simple cubic tin
functional: PW91
remark: doubtful
density of states within about 0.2 eV of the Fermi level: 0.569 states/eV per atom
mean Fermi velocity: 13.27 10⁵ m/s

Li6SiWS8 (P-42m, No. 111)
functional: r²SCAN
remark: doubtful: it includes the strain energy of another functional's geometry
formation energy: -1.11 eV per atom

GaN5O14 (I-4, No. 82)
functional: r2SCAN+D3(BJ)
volume: 12.1 Å³ per atom
experiment: GaN5O14 (C2): volume 12.78 Å³/atom (173 K, diffraction)

Sr2ZnTeO6 (C2/m), -0.75% biaxial strain in the (001) plane
functional: PET-MAD-S 1.6+D3(BJ) (machine-learned potential)
volume: 12.4 Å³ per atom

BN (boron nitride) (P6_3/mmc, No. 194), +0.5% biaxial strain in the (0001) plane
functional: vdW-DF-C09
remark: doubtful
hole mass (harmonic mean over directions): 1.112 m_e

NbS2Cl2 (C2/m, No. 12), -0.8% uniaxial strain along [100]
functional: GLLB-SC
remark: doubtful
hole mass (harmonic mean over directions): 2.233 m_e

TaSi3C4 (P3m1, No. 156), -1.5% uniaxial strain along [11-20]
functional: r²SCAN
density of states within about 0.4 eV of the Fermi level: 0.135 states/eV per atom
energy relative to the unstrained cell: 3.294 meV/atom
uniaxial stress, positive in tension: -6.334 GPa

FeGe3SeSTe2 (Pm, No. 6)
functional: PBE
remark: not the ground state
density: 5.285 g/cm³
mean distance to the nearest neighbour: 2.615 Å
lattice constant a: 5.974 Å
lattice constant b: 4.009 Å
lattice constant c: 8.396 Å
β of the conventional cell: 90.24 °

Gd4B2C3 (Pbam, No. 55)
functional: PBE+U
largest spin moment on one atom: 6.960 μB

Mg3Sb (Pm-3m)
functional: PBEsol
formation energy: -0.19 eV per atom

TiF2Cl2 (Cmmm, No. 65), -1% biaxial strain in the (010) plane
functional: r2SCAN+D3(BJ)
remark: doubtful
hole mass (harmonic mean over directions): 1.487 m_e

Ti2Pt3Se10 (P-3m1, No. 164), -1.5% biaxial strain in the (11-20) plane
functional: PBE+D3(BJ)
lattice constant a: 3.641 Å
lattice constant c: 25.98 Å
density: 8.094 g/cm³
mean distance to the nearest neighbour: 2.520 Å
shortest distance from Ti to its first shell of neighbours: 2.559 Å
longest distance from Ti to its first shell of neighbours: 2.595 Å